Computed values

tetragonal Ge1 Sb2 Se4 (space group #119), pressurized to 0.5 GPa | PBE | computed electronic band gap: 0.00 eV
rhombohedral C1 Hf2 N1 (space group #166) | rSCAN | density of states within about 0.2 eV of the Fermi energy: 0.213 states/eV per atom
tetragonal Au1 Cl6 Cs2 Na1 (space group #139), ε_biax = +1.2% in the (110) plane | PBE | average volume per atom: 33.3 A^3/atom
orthorhombic F6 Fe2 Li1 Na1 (space group #38), +1% axial strain in the [100] direction | PBEsol | computed electronic band gap: 0.00 eV
Se8 V1 W1 Zr2, two-dimensional (2D) nanosheet, in-plane εxx = εyy = +3.6% | r2SCAN (remark: not the ground state; doubtful) | work function: 5.49 eV
monoclinic Co3 O6 Rh1 (space group #7) | r2SCAN | maximum local spin moment: 2.310 μB
orthorhombic Ca1 Cs1 F7 V1 (space group #63) | PBE+U | net magnetization: 0.10 Bohr magnetons per atom
monoclinic Pt1 Te4 V1 (space group #12), under uniaxial strain of -2.25% in the [001] direction, other dimensions fixed | LDA | density of states within about 0.2 eV of the Fermi energy: 0.608 states/eV per atom | DOS spin polarization near EF: 42.08 % | maximum local spin moment: 1.454 μB
tetragonal Mn1 P4 (space group #139), starting from the Immm structure | PET-OMat-S (machine-learned potential) (remark: not the ground state) | formation enthalpy: 0.16 eV per atom
orthorhombic Ca2 O6 Ti1 Zr1 (space group #38) | MACE-MPA-0+D3(BJ) (machine-learned potential) | average volume per atom: 13.6 A^3/atom
orthorhombic Co3 Ni1 Ru1 Si10 (space group #44), ε_biax = +1% in the (001) plane | PBEsol | average volume per atom: 13.1 A^3/atom
3R-AgGaO₂ | PBEsol | G_Hill: 48.93 GPa | Young's modulus (Voigt–Reuss–Hill average): 132.9 GPa | single-crystal elastic constant C11: 244.1 GPa | single-crystal elastic constant C12: 89.82 GPa | single-crystal elastic constant C13: 84.01 GPa
Fe1 Se1, two-dimensional (2D) nanosheet, in-plane εxx = εyy = -2% | PBEsol (remark: doubtful) | density of states within about 0.2 eV of the Fermi energy: 0.719 states/eV per atom | E(ε) − E(0): 8.080 meV/atom | mean in-plane 2D stress (positive = tensile): -1.893 N/m
trigonal Mo1 Se1 Te3 W1 (space group #156), ε_biax = -1.5% in the (0001) plane | HSE06@PBE | computed direct gap Eg,dir: 1.434 eV
orthorhombic Mn1 Te3 Zn2 (space group #44) | MACE-MPA-0 (machine-learned potential) (remark: not the ground state) | formation enthalpy: -0.38 eV per atom
wurtzite LiBr | PBE | computed direct gap Eg,dir: 5.007 eV; vs measured: LiBr (NaCl structure, Fm-3m): band gap = 7.6 eV
trigonal LiNbO₃ | revPBE (remark: doubtful: it includes the strain energy of another functional's geometry) | formation enthalpy: -2.42 eV per atom; vs measured: formation enthalpy = -1342 kJ/mol (rhombohedral, powder, 298 K, oxide melt solution calorimetry with thermochemical cycle)
tetragonal Ge2 Hf1 O8 Zr1 (space group #119) | PBE | electron effective mass m*: 0.49 m_e
LaTi2ScO6 (space group Cm) | SevenNet-l3i5 (machine-learned potential) | average volume per atom: 12.5 A^3/atom
cubic As1 Cs2 Cu1 I6 (space group #225) | SevenNet-0 (machine-learned potential) | lowest zone-centre optic mode frequency (negative when imaginary): -68.17 cm^-1
stishovite (SiO₂) (space group #136) | r2SCAN | E − E(P6222): 130.8 meV/atom
rhombohedral Ge4 Pb1 Se3 Te2 (space group #160) | r²SCANh (remark: doubtful) | computed direct gap Eg,dir: 0.734 eV
orthorhombic Co1 Fe1 Ni1 Pt1 (space group #47) | PBEsol | longest Co–neighbour distance in the first coordination sphere: 2.577 Å
orthorhombic As1 Nb1 P1 Ta1 (space group #44), ε_biax = -3.6% in the (010) plane | optB86b-vdW | density of states within about 0.2 eV of the Fermi energy: 0.159 states/eV per atom | mean magnitude of the group velocity on the Fermi surface: 3.801 10⁵ m/s | E(ε) − E(0): 38.55 meV/atom | ⟨σ∥⟩ (tension positive): -10.52 GPa
cubic BAs (space group F-43m) | PBE+D3 | bulk modulus B0: 135 GPa; vs measured: bulk modulus = 148 GPa (cubic)
hexagonal Al1 C1 Nb1 Ti1 (space group #187), +1% axial strain in the [0001] direction | PBEsol | length of lattice vector a: 3.045 Å | unit cell dimension c: 13.94 Å | volumetric mass density: 5.334 g/cm^3 | mean NN distance: 2.308 Å | minimum distance from Al to its nearest neighbors: 2.877 Å | longest Al–neighbour distance in the first coordination sphere: 3.045 Å
Al (space group Fm-3m) | PBEsol | volumetric mass density: 2.763 g/cm^3 | mean NN distance: 2.841 Å | length of lattice vector a: 4.018 Å | average distance from the Al site to its 12 nearest neighbors: 2.841 Å; vs measured: density = 2.7 g/cm³ (fcc), a = 4.05 Å (298 K, 99.996% purity)
tetragonal Ni1 Pd2 Pt1 Si4 (space group #99) | PBEsol | average volume per atom: 13.5 A^3/atom
BAlN2 (space group R3m) | PET-OMat-S (machine-learned potential) | formation enthalpy: -0.99 eV per atom
WZrSeTe3 (space group P3m1) | rev-vdW-DF2 | density of states within about 0.2 eV of the Fermi energy: 0.334 states/eV per atom
monoclinic Ga2 S3 (space group #9), at the lattice parameters of Ga₂Se₃ | PBE0@PBE (remark: doubtful) | computed electronic band gap: 3.11 eV; vs measured: unstrained Ga2 S3 (α): band gap = 3.42 eV (77 K, transmission and reflectivity)
ω-Ti, ε_biax = -1.6% in the (11-20) plane | LDA | lowest zone-centre optic mode frequency (negative when imaginary): 144.4 cm^-1